First-principles data

W₂CoPtP₂ (#31), -1.5% biaxial strain in the (001) plane
functional: r2SCAN
electronic density of states near the Fermi level (within about 0.4 eV): 0.610 states/eV per atom

Hf2Ti3VN6 (Cm), +1.5% uniaxial strain along [001]
functional: PBEsol
electronic density of states near the Fermi level (within about 0.4 eV): 0.405 states/eV per atom
total energy per atom referenced to zero strain: 2.870 meV/atom
σ (uniaxial, tension positive): 6.171 GPa

In6N5P (P3m1)
functional: r2SCAN
electronic density of states near the Fermi level (within about 0.4 eV): 0.059 states/eV per atom

CsRu₂O₆ (#227)
functional: PBEsol
electronic density of states near the Fermi level (within about 0.4 eV): 0.734 states/eV per atom

Ti3TaCo12 (R-3m), +2.4% biaxial strain in the (0001) plane
functional: optB86b-vdW
electronic density of states near the Fermi level (within about 0.4 eV): 1.262 states/eV per atom

Nb₇Co₆ μ phase
functional: PBE
electronic density of states near the Fermi level (within about 0.4 eV): 1.111 states/eV per atom

V₄C₃Si (#194)
functional: PBE
electronic density of states near the Fermi level (within about 0.4 eV): 0.576 states/eV per atom

Ta₃Nb₃C₂N₄ (#8), at 7.5 GPa
functional: PBEsol
electronic density of states near the Fermi level (within about 0.4 eV): 0.326 states/eV per atom

HfNbN₂ (#187)
functional: PBE
electronic density of states near the Fermi level (within about 0.4 eV): 0.365 states/eV per atom

CuCr₂Se₄ (#227)
functional: PBEsol
electronic density of states near the Fermi level (within about 0.4 eV): 0.345 states/eV per atom
spin polarisation in the vicinity of the Fermi level: 67.04 %
maximum site-projected spin moment: 2.758 Bohr magnetons
expt.: ordered moment = 2.64 μB (for Cr, by polarised neutron diffraction, on a single crystal)

Pt₄S₃Se₂Te₃ (#156)
functional: rev-vdW-DF2
electronic density of states near the Fermi level (within about 0.4 eV): 0.558 states/eV per atom

Ti₅NbO₁₀ (#38)
functional: LDA
electronic density of states near the Fermi level (within about 0.4 eV): 0.557 states/eV per atom

GaAlNAs (#156), +2% biaxial strain in the (0001) plane
functional: PBEsol
electronic density of states near the Fermi level (within about 0.4 eV): 0.099 states/eV per atom

AgCu₂Sn (#156)
functional: PBE
electronic density of states near the Fermi level (within about 0.4 eV): 0.257 states/eV per atom

Ti2TaNbCo8 (R3m), +4.5% uniaxial strain along [11-20]
functional: r2SCAN
remark: doubtful: the average over energy may be far from the value at the Fermi level itself, and can even change the other way
electronic density of states near the Fermi level (within about 0.4 eV): 1.294 states/eV per atom

Hf₂ZrNbO₈ (#38), +1.5% shear strain between [001] and [010]
functional: vdW-DF-cx
remark: doubtful
electronic density of states near the Fermi level (within about 0.4 eV): 0.305 states/eV per atom

NbRu₃O₈ (#65), at 6 GPa
functional: PBE
electronic density of states near the Fermi level (within about 0.4 eV): 0.516 states/eV per atom

V₆CN₅ (#10), +2% biaxial strain in the (001) plane
functional: PBEsol
electronic density of states near the Fermi level (within about 0.4 eV): 0.799 states/eV per atom
total energy per atom referenced to zero strain: 12.23 meV/atom
mean biaxial stress (tension positive): 10.92 GPa

V7WCN5 (Amm2), +5.4% shear strain between [100] and [010]
functional: r2SCAN
electronic density of states near the Fermi level (within about 0.4 eV): 0.477 states/eV per atom
total energy per atom referenced to zero strain: 19.05 meV/atom
τ_shear: 11.31 GPa

NbWTi₂O₈ (#6), +3.6% biaxial strain in the (100) plane, other dimensions held
functional: PBEsol
electronic density of states near the Fermi level (within about 0.4 eV): 0.499 states/eV per atom
total energy per atom referenced to zero strain: 41.19 meV/atom
mean biaxial stress (tension positive): 15.78 GPa

TiW₅N₆ (#12)
functional: PBEsol
electronic density of states near the Fermi level (within about 0.4 eV): 0.416 states/eV per atom

ScCoSi (#62)
functional: PW91
remark: doubtful: the average over energy may be far from the value at the Fermi level itself, and can even change the other way
electronic density of states near the Fermi level (within about 0.4 eV): 0.549 states/eV per atom

Sb₈Se₃Te (#156)
functional: LDA
remark: doubtful
electronic density of states near the Fermi level (within about 0.4 eV): 0.450 states/eV per atom

WSiC2 (P3m1), at 8 GPa
functional: LAK
electronic density of states near the Fermi level (within about 0.4 eV): 0.294 states/eV per atom

InLi₃O₂ (#64)
functional: LDA
electronic density of states near the Fermi level (within about 0.4 eV): 0.346 states/eV per atom

Hf4AlGa (I422)
functional: LDA (VWN)
electronic density of states near the Fermi level (within about 0.4 eV): 0.994 states/eV per atom

Ti₃Si (#86)
functional: r²SCAN+SOC
electronic density of states near the Fermi level (within about 0.4 eV): 1.049 states/eV per atom

MgCo₃Ni₃Sn₆ (#35), +1.6% biaxial strain in the (001) plane
functional: PBEsol
electronic density of states near the Fermi level (within about 0.4 eV): 0.611 states/eV per atom
spin polarisation in the vicinity of the Fermi level: -7.68 %
maximum site-projected spin moment: 0.480 Bohr magnetons
total energy per atom referenced to zero strain: 5.916 meV/atom
mean biaxial stress (tension positive): 3.755 GPa

RuFe₂Pd (#123)
functional: PBEsol
remark: doubtful
electronic density of states near the Fermi level (within about 0.4 eV): 1.264 states/eV per atom
maximum site-projected spin moment: 2.823 Bohr magnetons

B2 ScCd (#221)
functional: WC
remark: doubtful
electronic density of states near the Fermi level (within about 0.4 eV): 0.959 states/eV per atom

4Hb-TaSe2 (P63/mmc), -3.6% biaxial strain in the (0001) plane
functional: PBE+D3(BJ)
electronic density of states near the Fermi level (within about 0.4 eV): 0.497 states/eV per atom
total energy per atom referenced to zero strain: 35.46 meV/atom
mean biaxial stress (tension positive): -8.096 GPa

Ta2NbCo9 (P-3m1), at 10 GPa
functional: LDA
electronic density of states near the Fermi level (within about 0.4 eV): 1.012 states/eV per atom